yttrium orthotantalate in P-4m2 by PBEsol => cell volume per atom 11 Å^3/atom [experimental value: YTaO4 (P2/c): volume = 12.25 Å³/atom (diffraction)]
Al4Ni3Pt in P4/mmm, +2.4% biaxial strain parallel to (001) by MACE-MPA-0 (machine-learned potential) => ΔE vs. the undeformed cell 4.164 meV per atom, average in-plane stress (tensile positive) 2.198 GPa
CdAg2GeSe4 in P1 by AM05 (remark: doubtful: it includes the strain energy of another functional's geometry) => total-energy difference E − E(ordered I-4) 8.886 meV per atom
thortveitite (Sc2Si2O7) in C2/m, -2% biaxial strain in the (001) plane by rigid-ion Morse (force field) => cell volume per atom 11 Å^3/atom [experimental value: unstrained Sc2Si2O7 (C2/m): volume = 11.47 Å³/atom (diffraction)]
ferroelectric lithium metaniobate in R3c by HSE06@PBE => computed energy gap 5.5 eV [experimental value: band gap = 4.2 eV (trigonal, single crystal)]
ordered Hf0.8Ti0.2B in Immm by PET-OMat-S (machine-learned potential) => arithmetic mean of the Voigt and Reuss shear moduli 67.57 GPa, E_Hill 178.6 GPa, Poisson's ratio (Voigt–Reuss–Hill average) 0.322, longitudinal wave speed cL in a polycrystal 5.088 km s⁻¹, transverse acoustic velocity vT in polycrystalline form 2.608 km s⁻¹, θD^el 364.0 K
PtCo2Mn3Ge6 in Cmmm by r2SCAN => DOS within ~0.4 eV of EF 0.381 states/eV per atom, spin polarization near the Fermi level -6.13 %, maximum spin magnetic moment on a single atom 2.380 Bohr magnetons
matlockite (PbFCl), -2.25% biaxial strain parallel to (001) by PBEsol => strain along the (001) plane normal 3.070 %
Zn2As2O7 in C2/m, -2.4% biaxial strain in the (010) plane by MACE-MPA-0 (machine-learned potential) => cell volume per atom 12 Å^3/atom [experimental value: unstrained Zn2As2O7 (C2/c): volume = 12.13 Å³/atom (240 K, diffraction)]
WVSi4 in C2/m by LDA => cell volume per atom 13 Å^3/atom
Hg2AsI in P3m1 by PW91 => computed energy gap 0.0 eV
CuYTe2 in P3m1 by PBE0 => computed lowest direct bandgap 2.720 eV
PbSn4STe4 in R3m by PBE+SOC (remark: doubtful: it includes the strain energy of another functional's geometry) => formation enthalpy -0.4 eV atom⁻¹
WMoTi2CN in Imm2, +1% biaxial strain parallel to (001) by optB88-vdW => DOS within ~0.2 eV of EF 0.854 states/eV per atom, ΔE vs. the undeformed cell 3.499 meV per atom, average in-plane stress (tensile positive) 4.015 GPa
ordered Ta0.5Nb0.5STe in P-6m2 by revTPSS (remark: doubtful: it includes the strain energy of another functional's geometry) => formation enthalpy -0.7 eV atom⁻¹
AlBP2 in R3m by r2SCAN+D3(BJ) => bulk modulus B 111 GPa